First-principles data

Calculations on Tl2Na3Ag3Se4 (Cm) with r²SCAN yield a calculated minimum direct band gap of 1.353 eV.
Calculations on MnFePdNi5 (P4/mmm) with LDA yield a largest single-site spin moment (m_max) of 3.266 Bohr magnetons.
Calculations on SrHgTe2 (R-3m) with PET-MAD-S 1.6 (machine-learned potential) yield a C11 of 42.87 GPa, a C12 of 51.90 GPa, a C13 of 29.84 GPa, a C33 of 59.80 GPa and a C44 of -1.64 GPa.
With SevenNet-0+D3(BJ) (machine-learned potential), we obtain for an atomically thin sheet of As2O3 an enthalpy of formation of -1.19 eV atom⁻¹.
Calculations on Zn2SiO4 (I-42d) (under biaxial strain of +1.5% in the (001) plane) with r²SCAN yield an electron effective mass m* of 0.35 m₀.
With r²SCAN, we obtain for ordered CdSe0.5Te0.5 (P3m1) an enthalpy of formation of -0.64 eV atom⁻¹.
With HSE03, we obtain for LiNbO3-type LiTaO3 a calculated bandgap energy of 4.98 eV. In the lab, it shows a band gap of 4.7 eV.
With optB86b-vdW, we obtain for an atomically thin sheet of CoNiBr4 a largest single-site spin moment (m_max) of 2.341 Bohr magnetons.
With PBE+D3(BJ), we obtain for AlB2N3 (P63/mmc) a volume per atom of 11.2 A^3/atom.
With rev-vdW-DF2, we obtain for ordered Sn0.5Ge0.5Se (Pmn21) (remark: doubtful) an electron effective mass m* of 0.23 m₀.
With LDA, we obtain for Ti2Pt3Se10 (P-3m1) (remark: doubtful) a N(E) within ~0.4 eV of EF of 0.321 states/eV per atom.
Calculations on ScB2As3 (P-3m1) with LDA (remark: doubtful: it includes the strain energy of another functional's geometry) yield an enthalpy of formation of 0.08 eV atom⁻¹.
Calculations on Mn2AsCl (P-6m2) with PBE+rVV10L yield an electron effective mass m* of 1.69 m₀.
Calculations on Ti4C3N (Pm-3m) ([001] axis strained uniaxially by +1.5%) with PET-MAD-S 1.6 (machine-learned potential) yield a wavenumber of the lowest-lying optical phonon at the Brillouin zone centre (negative if imaginary) of 239.1 cm^-1.
Calculations on pyrophanite (MnTiO3) (R-3) with SevenNet-0 (machine-learned potential) yield a volume per atom of 11.2 A^3/atom. When it is measured, the volume is 10.89 Å³/atom (diffraction).
With PET-OMAD-S (machine-learned potential), we obtain for AuBiS2 (P3m1) a C11 of 50.84 GPa, a C12 of 79.79 GPa, a C13 of 38.76 GPa, a C33 of 74.12 GPa and a C44 of -25.07 GPa.